When cubic cesium tin iodide is calculated with PBEsol, the lattice constant a is 6.158 Å, the density is 4.496 g/cm³, the mean distance to the nearest neighbour is 3.334 Å, the shortest distance from Cs to its first shell of neighbours is 4.354 Å and the longest distance from Cs to its first shell of neighbours is 4.354 Å. Measurements on it find a = 6.219 Å (α, cubic perovskite, high-temperature phase, stable above 426 K).
When trigonal ordered Cd0.25Zn0.75S0.5Se0.5 (P3m1) ((0001) in-plane biaxial strain of -3.6%) is calculated with PBE, the lattice constant a is 3.872 Å, the lattice constant c is 13.63 Å, the density is 4.976 g/cm³, the mean distance to the nearest neighbour is 2.412 Å, the shortest distance from Cd to its first shell of neighbours is 2.535 Å and the longest distance from Cd to its first shell of neighbours is 2.590 Å.
When trigonal CoZnTe2 (P3m1) ((11-20) in-plane biaxial strain of -1.5%) is calculated with PBE, the lattice constant a is 4.189 Å, the lattice constant c is 6.902 Å, the density is 5.926 g/cm³, the mean distance to the nearest neighbour is 2.557 Å, the shortest distance from Zn to its first shell of neighbours is 2.627 Å and the longest distance from Zn to its first shell of neighbours is 2.653 Å.
We ran r2SCAN on TaNb3C2N2 (Pmm2) and found that its lattice constant a is 2.863 Å, its lattice constant b is 6.018 Å, its lattice constant c is 5.188 Å, its density is 9.507 g/cm³, its mean distance to the nearest neighbour is 2.240 Å and its shortest distance from Nb to its first shell of neighbours is 2.233 Å.
We ran PBEsol on orthorhombic Te2MoO9 (Cmmm) (remark: doubtful) and found that its lattice constant a is 7.281 Å, its lattice constant b is 12.76 Å and its mean distance from the Te site to its 6 nearest neighbours is 1.922 Å.
We ran rev-vdW-DF2 on hexagonal ordered W0.25Mo0.75Te2 (P-6m2) and found that its lattice constant a is 3.535 Å, its lattice constant c is 28.15 Å, its density is 8.137 g/cm³ and its mean distance to the nearest neighbour is 2.733 Å.
When HfSn3Se8 (I-42m) (-1.5% biaxial strain in the (001) plane) is calculated with PBEsol, the lattice constant a is 6.298 Å, the lattice constant c is 14.90 Å, the density is 6.553 g/cm³, the mean distance to the nearest neighbour is 2.619 Å, the shortest distance from Se to its first shell of neighbours is 2.567 Å and the longest distance from Se to its first shell of neighbours is 3.080 Å.
We ran PBEsol on lautite (CuAsS) and found that its lattice constant a is 11.26 Å, its lattice constant b is 3.758 Å, its lattice constant c is 5.367 Å, its density is 4.986 g/cm³, its mean distance to the nearest neighbour is 2.264 Å and its shortest distance from S to its first shell of neighbours is 2.255 Å. Measurements on it find a = 11.347, b = 3.753, c = 5.453 Å (298 K, diffraction, on the paper's own axes). Measurements on CuAsS (lautite, Pna21) find a density of 4.9 g/cm³ (measured).
When BaNiSTe (Pmm2) (at 4 GPa) is calculated with PBEsol, the lattice constant a is 4.401 Å, the lattice constant b is 4.617 Å, the lattice constant c is 9.097 Å, the density is 6.390 g/cm³, the mean distance to the nearest neighbour is 2.556 Å and the shortest distance from Te to its first shell of neighbours is 2.433 Å.
We ran PBEsol on a freestanding sheet of ordered NbSe0.5Te1.5 and found that its lattice constant a is 3.541 Å, its lattice constant b is 6.210 Å, its mean distance to the nearest neighbour is 2.667 Å, its height between the outermost atoms is 3.763 Å, its shortest distance from Se to its first shell of neighbours is 2.558 Å and its longest distance from Se to its first shell of neighbours is 2.559 Å.
We ran PBE on monoclinic CrFeHfSn2 (P21/c) and found that its lattice constant a is 8.449 Å, its lattice constant b is 7.524 Å, its lattice constant c is 5.677 Å and its β of the conventional cell is 90.90 °.
When rock salt scandium nitride (Fm-3m) is calculated with PBE, the lattice constant a is 4.506 Å, the density is 4.281 g/cm³, the mean distance to the nearest neighbour is 2.253 Å, the shortest distance from Sc to its first shell of neighbours is 2.253 Å and the longest distance from Sc to its first shell of neighbours is 2.253 Å. When it is measured, a = 4.501 Å (rock-salt, relaxed) and the density is 4.34 g/cm³ (NaCl type, 298 K).
When orthorhombic ScNbSi2 (Pmc21) is calculated with PBE, the lattice constant a is 3.730 Å, the lattice constant b is 5.183 Å, the lattice constant c is 6.785 Å, the density is 4.912 g/cm³, the mean distance to the nearest neighbour is 2.546 Å and the shortest distance from Si to its first shell of neighbours is 2.427 Å.
When monoclinic ordered Sn0.5Si0.5O2 (P2) (at 3 gigapascals) is calculated with PBEsol, the lattice constant a is 5.634 Å, the lattice constant b is 4.128 Å, the lattice constant c is 9.497 Å, the density is 4.803 g/cm³, the mean distance to the nearest neighbour is 1.724 Å and the shortest distance from O to its first shell of neighbours is 1.605 Å.
We ran PBE on trigonal Cd6Te5Se (P31m) and found that its lattice constant a is 8.011 Å, its lattice constant c is 7.585 Å, its density is 5.482 g/cm³, its mean distance to the nearest neighbour is 2.793 Å, its shortest distance from Se to its first shell of neighbours is 2.703 Å and its longest distance from Se to its first shell of neighbours is 2.711 Å.
When tetragonal Cs2NaAuCl6 (I4/mmm) ((110) in-plane biaxial strain of +2.4%) is calculated with PBE, the lattice constant a is 7.465 Å, the lattice constant c is 12.20 Å, the density is 3.413 g/cm³, the mean distance to the nearest neighbour is 2.706 Å, the shortest distance from Cl to its first shell of neighbours is 2.331 Å and the longest distance from Cl to its first shell of neighbours is 2.626 Å.
We ran PBEsol on In2SbBi (R3m) and found that its lattice constant a is 4.682 Å, its lattice constant c is 22.92 Å, its density is 6.414 g/cm³, its mean distance to the nearest neighbour is 2.849 Å, its shortest distance from Bi to its first shell of neighbours is 2.884 Å and its longest distance from Bi to its first shell of neighbours is 2.904 Å.
We ran PBEsol on rhombohedral SrMgSe2 (R-3m) ((0001) in-plane biaxial strain of -0.75%) and found that its lattice constant a is 4.094 Å, its lattice constant c is 20.28 Å, its density is 4.567 g/cm³, its mean distance to the nearest neighbour is 2.847 Å, its shortest distance from Sr to its first shell of neighbours is 3.041 Å and its longest distance from Sr to its first shell of neighbours is 3.041 Å.
When trigonal ordered CdS0.5Te0.5 (P3m1) ((0001) in-plane biaxial strain of +3%) is calculated with PBEsol, the lattice constant a is 4.468 Å, the lattice constant c is 6.944 Å, the density is 5.319 g/cm³, the mean distance to the nearest neighbour is 2.617 Å, the shortest distance from Cd to its first shell of neighbours is 2.525 Å and the longest distance from Cd to its first shell of neighbours is 2.814 Å.
We ran r2SCAN on Mg3Zn5O8 (Pm) (+2% uniaxial strain along [001]) and found that its lattice constant a is 7.793 Å, its lattice constant b is 3.234 Å, its lattice constant c is 7.584 Å, its density is 4.602 g/cm³, its mean distance to the nearest neighbour is 1.971 Å and its shortest distance from O to its first shell of neighbours is 1.957 Å.
We ran PBEsol on Ti2SiPb (P-6m2) (-1% biaxial strain in the (0001) plane) and found that its lattice constant a is 3.436 Å, its lattice constant c is 7.436 Å, its density is 7.227 g/cm³, its mean distance to the nearest neighbour is 2.613 Å, its shortest distance from Ti to its first shell of neighbours is 2.495 Å and its longest distance from Ti to its first shell of neighbours is 2.495 Å.
When ScBi2FeO6 (R3) (+1% biaxial strain in the (0001) plane) is calculated with PBEsol, the lattice constant a is 5.700 Å, the lattice constant c is 13.95 Å, the density is 7.802 g/cm³, the mean distance to the nearest neighbour is 2.065 Å, the shortest distance from O to its first shell of neighbours is 1.962 Å and the longest distance from O to its first shell of neighbours is 2.512 Å.
We ran PBEsol on hexagonal ordered Hf0.5Ti0.5N (P-6m2) and found that its lattice constant a is 3.035 Å, its lattice constant c is 5.236 Å, its density is 10.12 g/cm³ and its mean distance to the nearest neighbour is 2.171 Å.
When orthorhombic NaCuMnO2 (Pnma) is calculated with PBE+U, the lattice constant a is 6.182 Å, the lattice constant b is 3.146 Å and the lattice constant c is 13.93 Å.
When zinc blende hafnium carbide is calculated with PBEsol, the lattice constant a is 4.995 Å, the density is 10.15 g/cm³, the mean distance to the nearest neighbour is 2.163 Å, the shortest distance from Hf to its first shell of neighbours is 2.163 Å and the longest distance from Hf to its first shell of neighbours is 2.163 Å. In the lab, HfC (Fm-3m) shows a density of 12.6 g/cm³ (theoretical density).
When rhombohedral ordered Ga0.6Al0.4N (R3m) ((0001) in-plane biaxial strain of +1.5%) is calculated with r2SCAN, the lattice constant a is 3.195 Å, the lattice constant c is 38.34 Å, the density is 4.898 g/cm³, the mean distance to the nearest neighbour is 1.926 Å, the shortest distance from Ga to its first shell of neighbours is 1.952 Å and the longest distance from Ga to its first shell of neighbours is 1.966 Å.
When InAl3P4 (P3m1) (+2% biaxial strain in the (11-20) plane) is calculated with PBE, the lattice constant a is 4.011 Å, the lattice constant c is 13.30 Å, the density is 2.911 g/cm³, the mean distance to the nearest neighbour is 2.433 Å, the shortest distance from P to its first shell of neighbours is 2.412 Å and the longest distance from P to its first shell of neighbours is 2.612 Å.
When orthorhombic Hf2ZrNbO8 (Pmm2) (-0.75% [100] uniaxial strain) is calculated with PBE, the lattice constant a is 3.568 Å, the lattice constant b is 3.611 Å, the lattice constant c is 10.42 Å, the density is 8.274 g/cm³, the mean distance to the nearest neighbour is 2.060 Å and the shortest distance from Nb to its first shell of neighbours is 2.039 Å.
We ran PBE on monoclinic ordered NiGe0.25Si0.75 (Pm) and found that its lattice constant a is 5.257 Å, its lattice constant b is 3.364 Å, its lattice constant c is 5.702 Å, its density is 6.450 g/cm³, its mean distance to the nearest neighbour is 2.304 Å and its β of the conventional cell is 90.06 °.
We ran LDA on trigonal La3GdO6 (P3m1) and found that its lattice constant a is 3.837 Å, its lattice constant c is 11.79 Å, its density is 7.399 g/cm³ and its mean distance to the nearest neighbour is 2.357 Å.
We ran PBEsol on Cu3Au-type HfRh3 and found that its lattice constant a is 3.889 Å, its density is 13.76 g/cm³, its mean distance to the nearest neighbour is 2.750 Å, its shortest distance from Rh to its first shell of neighbours is 2.750 Å and its longest distance from Rh to its first shell of neighbours is 2.750 Å. Experimentally, it has a = 3.912 Å (experimental value quoted from earlier work).
When Cd3ZnSe2Te2 (Cm) (-3% uniaxial strain along [001]) is calculated with r2SCAN, the lattice constant a is 14.72 Å, the lattice constant b is 4.460 Å, the lattice constant c is 7.422 Å, the density is 5.667 g/cm³, the mean distance to the nearest neighbour is 2.606 Å and the shortest distance from Cd to its first shell of neighbours is 2.653 Å.